Computed values

Platinum-site aluminum (Al_Pt) in MgPt2Zn2Ga2 (#166) (1 in 8) was studied in HISS, where its density of states N(E) averaged over approximately EF ± 0.4 eV equals 0.230 states/eV per atom.
Within PBEsol, indium-site iron (Fe_In) (site 1 of 2) in InBP2 (#156) (1 in 8) (remark: doubtful: the cell isn't fully relaxed) is found to have a density of states N(E) averaged over approximately EF ± 0.4 eV of 0.257 states/eV per atom.
A neutral titanium monovacancy (V_Ti) in ordered TiW0.5Mo0.5Te4 (#187) (48-atom cell) was studied in rVV10, where its density of states N(E) averaged over approximately EF ± 0.4 eV equals 0.392 states/eV per atom.
Within LDA, Y3AlN (Pm-3m) is found to have a density of states N(E) averaged over approximately EF ± 0.4 eV of 0.388 states/eV per atom.
Within HSE06, a neutral tin monovacancy (V_Sn) (site 3 of 4) in ordered Sn0.4Si0.1Ge0.5 (#8) (30-atom cell) is found to have a density of states N(E) averaged over approximately EF ± 0.4 eV of 0.168 states/eV per atom.
Within HISS, copper-site silver (Ag_Cu) in Cu2CdGeSe2Te2 (#42) (25% Ag) is found to have a density of states N(E) averaged over approximately EF ± 0.4 eV of 0.003 states/eV per atom.
Nb6PtAg (Pm-3) was studied in r2SCAN+rVV10, where its density of states N(E) averaged over approximately EF ± 0.4 eV equals 1.010 states/eV per atom.
Within PBEsol, Au substituting for Ru (site 3 of 5) in Ru9Ir (P-6m2) (11.1% Au) (remark: doubtful: the average over energy may be far from the value at the Fermi level itself, and can even change the other way) is found to have a density of states N(E) averaged over approximately EF ± 0.4 eV of 0.833 states/eV per atom.
Within mBEEF, neutral scandium on the hafnium site (Sc_Hf) (site 2 of 3) in Sc3Hf5N8 (#166) (32-atom cell) is found to have a density of states N(E) averaged over approximately EF ± 0.4 eV of 0.236 states/eV per atom.
Within PBEsol, Pb2AsI (#160) is found to have a density of states N(E) averaged over approximately EF ± 0.4 eV of 0.113 states/eV per atom.
Within AM05, TcPdO4 (#14) is found to have a density of states N(E) averaged over approximately EF ± 0.4 eV of 0.536 states/eV per atom.
Within SG4, TiCoSi (#189) (remark: doubtful: the average over energy may be far from the value at the Fermi level itself, and can even change the other way) is found to have a density of states N(E) averaged over approximately EF ± 0.4 eV of 0.713 states/eV per atom.
Within r2SCAN, a neutral calcium interstitial (Ca_i) in CaAg8Zn4 (#12) (26-atom cell) is found to have a density of states N(E) averaged over approximately EF ± 0.4 eV of 0.313 states/eV per atom.
Within HSE06, TiRu2Ni2Al3 (Amm2) (remark: doubtful: the k-mesh, or the interpolation on it, may be too coarse) is found to have a density of states N(E) averaged over approximately EF ± 0.4 eV of 0.302 states/eV per atom.
A neutral Ga vacancy (3-fold site) in Ba6Ga5N (R-3c) (24-atom cell) was studied in PBEsol, where its density of states N(E) averaged over approximately EF ± 0.4 eV equals 0.558 states/eV per atom.
Within PBEsol, B2 FeAl is found to have a density of states N(E) averaged over approximately EF ± 0.4 eV of 1.161 states/eV per atom, a degree of spin polarisation around EF of -57.83 % and a maximum site-projected spin moment of 0.706 μ_B. In experiments on it, the ordered moment is 0 μB (for Fe).
Nitrogen-site oxygen (O_N) in HfTiN (#156) (1 in 9) was studied in r2SCAN-L, where its density of states N(E) averaged over approximately EF ± 0.4 eV equals 0.702 states/eV per atom.
Ta6CuPd3 (#38) was studied in PBEsol (remark: doubtful: it relaxed to a cell whose proportions differ from the given one's by over 8%), where its density of states N(E) averaged over approximately EF ± 0.4 eV equals 0.703 states/eV per atom and its excess enthalpy over a mechanical mixture of I4/mmm Ta3Pd2 and I4/mmm Ta3Cu2 equals -12.62 meV atom⁻¹.
ordered Hf0.5Ti0.5WO4 (#35) was studied in BLYP, where its density of states N(E) averaged over approximately EF ± 0.4 eV equals 0.395 states/eV per atom.
ScNbSi (I4/mmm) was studied in BEEF-vdW, where its density of states N(E) averaged over approximately EF ± 0.4 eV equals 0.893 states/eV per atom.
Within HSEsol, Pt2Si3 (#194) is found to have a density of states N(E) averaged over approximately EF ± 0.4 eV of 0.206 states/eV per atom.
Within LDA, molybdenum-site antimony (Sb_Mo) (next to 3 S and 3 Se) in NbMo3S4Se4 (#187) (16.7% Sb) is found to have a density of states N(E) averaged over approximately EF ± 0.4 eV of 0.272 states/eV per atom.
A neutral Ru vacancy in Zr2RuGa8 (P4/mmm) (44-atom cell) was studied in HSEsol, where its density of states N(E) averaged over approximately EF ± 0.4 eV equals 0.329 states/eV per atom.
Within optB88-vdW, Cd substituting for Zn in BaAuZn2Si (I4mm) (1 in 10) is found to have a density of states N(E) averaged over approximately EF ± 0.4 eV of 0.374 states/eV per atom.